Sr2YAlO5 in Pbcn by r2SCAN → average volume per atom 15.3 Å3/atom
LaPtNbO6 in P21/c by r2SCAN → average volume per atom 12.8 Å3/atom
BiMo2O7 in Pnma by r²SCAN+rVV10 → average volume per atom 13.5 Å3/atom
Ba$_2$CuZrN$_3$ in C2/m, monoclinic by r2SCAN → average volume per atom 21.2 Å3/atom
SrCaCo$_4$P$_4$ in P4/mmm, tetragonal by r2SCAN → average volume per atom 15.4 Å3/atom
MgNb$_2$Si in Cm, monoclinic by r2SCAN → average volume per atom 17.9 Å3/atom
La$_2$NiSnS$_6$ in P2$_1$/c, monoclinic by r²SCAN+rVV10 → average volume per atom 21.1 Å3/atom
CaTiRhAgBi3 in P21/m by r2SCAN → average volume per atom 25.3 Å3/atom
BaSr$_2$MoSe$_6$ in Pca2$_1$, orthorhombic by r2SCAN → average volume per atom 29.3 Å3/atom
NiRuO4H in Pm by r²SCAN+U → average volume per atom 9.1 Å3/atom
Y$_2$Cr$_2$S$_5$ in P$\bar{1}$, triclinic by r²SCAN+rVV10 → average volume per atom 19.9 Å3/atom
Bi$_2$Fe$_4$O$_9$ in R$\bar{3}$c, rhombohedral by r2SCAN → average volume per atom 12.2 Å3/atom [measured: Bi2Fe4O9 (Pbam): volume 13.34 Å³/atom (diffraction)]
VWCu$_2$ in I4/mmm, tetragonal by r2SCAN → average volume per atom 13.0 Å3/atom
Sr$_2$CaSbN in P4/mmm, tetragonal by r2SCAN → average volume per atom 26.2 Å3/atom
Mn4Pd in I4/m by r2SCAN → average volume per atom 14.7 Å3/atom
Ba$_2$Sb$_2$Te$_5$ in Pnnm, orthorhombic by r2SCAN → average volume per atom 37.9 Å3/atom
Ti$_4$O$_3$N in Pm$\bar{3}$m, cubic by r2SCAN → average volume per atom 9.7 Å3/atom
Sc$_3$Fe$_3$BeSi$_2$ in P$\bar{6}$2m, hexagonal by r2SCAN → average volume per atom 15.2 Å3/atom
Mn$_4$TiN$_4$ in P$\bar{4}$3m, cubic by r2SCAN → average volume per atom 11.7 Å3/atom
ZnB4Sb3 in P1 by r²SCAN+rVV10 → average volume per atom 18.0 Å3/atom
CuAl$_2$SbO$_6$ in P$\bar{1}$, triclinic by r²SCAN+rVV10 → average volume per atom 10.0 Å3/atom
NdCuO3 in Pbcm by r²SCAN+U → average volume per atom 13.3 Å3/atom
CuIn$_2$Ge$_2$N$_5$ in Pna2$_1$, orthorhombic by r2SCAN → average volume per atom 12.9 Å3/atom
CuSn$_2$Bi$_3$ in P$\bar{3}$m1, trigonal by r²SCAN+rVV10 → average volume per atom 31.6 Å3/atom
BaPd$_2$Si$_2$ in C2/c, monoclinic, spin polarization neglected by r2SCAN → average volume per atom 21.6 Å3/atom
LaGa$_2$P$_3$ in Pm, monoclinic, spin polarization neglected by r²SCAN+rVV10 → average volume per atom 22.6 Å3/atom
Fe6Al2C in Fm-3m by r2SCAN → average volume per atom 11.5 Å3/atom
Ti$_2$SnO$_4$ in C2/m, monoclinic by r²SCAN+U+rVV10 → average volume per atom 12.9 Å3/atom
MnCuZnP$_2$ in P2/m, monoclinic by r²SCAN+rVV10 → average volume per atom 15.3 Å3/atom
Y$_4$Sc$_5$Zr$_2$Rh$_9$B$_{16}$ in P6/mmm, hexagonal by r2SCAN → average volume per atom 12.7 Å3/atom
YAu$_3$P$_2$ in C2/m, monoclinic by r²SCAN+rVV10 → average volume per atom 20.4 Å3/atom
AgGeSiTe$_4$ in C2/c, monoclinic by r²SCAN+rVV10 → average volume per atom 31.4 Å3/atom